Computed values

r2SCAN+rVV10 gives CsAlSiO4 in C2/m an incompressibility of 62 GPa. In the lab, CsAlSiO4 (Pna21) shows a bulk modulus of 42 GPa (293 K, synchrotron powder diffraction to 10 GPa).
r2SCAN+U gives TaVO₅ (tantalum vanadium oxide) in Pnma an incompressibility of 124 GPa.
r2SCAN meta-GGA predicts that Li₅Nd₄LuSe₂S₈ in P1 has an incompressibility of 43 GPa.
r2SCAN meta-GGA predicts that BaSrRh₄As₄ (barium strontium rhodium arsenide) in P4/mmm has an incompressibility of 84 GPa.
r2SCAN+rVV10 predicts that ZnCr₂O₂Cl₄ in C2/m has an incompressibility of 32 GPa.
r2SCAN meta-GGA gives the Li-Y-Sn compound LiYSn in P6̄2m an incompressibility of 54 GPa.
r2SCAN meta-GGA predicts that FeIr in Pm-3m has an incompressibility of 258 GPa.
r2SCAN meta-GGA predicts that thiospinel ZnCo₂S₄ has an incompressibility of 117 GPa.
r2SCAN meta-GGA predicts that the Ti-Mo-Al compound Ti₃MoAl₂ in I4/mmm has an incompressibility of 144 GPa.
r2SCAN meta-GGA predicts that CsNaSn2F6 in P63mc has an incompressibility of 8 GPa.
r2SCAN meta-GGA predicts that Pt2Be in I4/mmm has an incompressibility of 241 GPa.
r2SCAN meta-GGA predicts that Ca₂Mg₃Zn₃Ge₃ (calcium magnesium zinc germanide) in P6̄2m has an incompressibility of 58 GPa.